Computed values

crystal  space group  system  functional  cell volume per atom [Å3/atom]  measured
Hf2PdGa  Fm-3m  -  PET-MAD-S 1.6 (machine-learned potential)  17.8  -
cubic Au3Al  Pm-3m  -  vdW-DF-cx  16.6  -
monoclinic TaNSe  C2/m  -  r2SCAN+D3(BJ)-ATM  19.9  -
trigonal TiLi2N2  P-3m1  +2.4% uniaxial strain along [1-100]  DFT (PBEsol)  8.8  -
tetragonal SnCuNi2  I4/mmm  +2% biaxial strain in the (001) plane  r2SCAN meta-GGA  13.0  unstrained SnCuNi2 (Fm-3m): volume 13.05 Å³/atom (diffraction)
defect stannite zinc selenogallate  -  -  r2SCAN meta-GGA  24.0  -
rock-salt titanium(IV) carbide  Fm-3m  -  AM05  9.9  volume 10.13 Å³/atom (diffraction)
rhombohedral Ag6Ca3SrGe2  R3m  -  r2SCAN meta-GGA  22.6  -
ScPdAgZn  F-43m  -  DFT (PBEsol)  16.2  -
tetragonal AlGa2P2As  I-4m2  at 3 GPa  GFN1-xTB (tight binding)  21.5  -
tetragonal AgAu  I41/amd  -  DFT-LDA  16.5  -
orthorhombic NbTaTi2C4  Pmmm  -  r2SCAN+SOC  10.7  -
6H-cadmium diiodide  P3m1  -  rVV10  36.6  CdI2 (R-3m): volume 35.47 Å³/atom (diffraction)
orthorhombic GeO (germanous oxide)  Pmn21  -  r2SCAN+rVV10  15.3  -
tetragonal K3RbS2  P-4m2  -  GAM  36.3  -
rhombohedral Sb2S2Se  R-3m  -0.75% biaxial strain in the (0001) plane  optB86b-vdW  25.1  -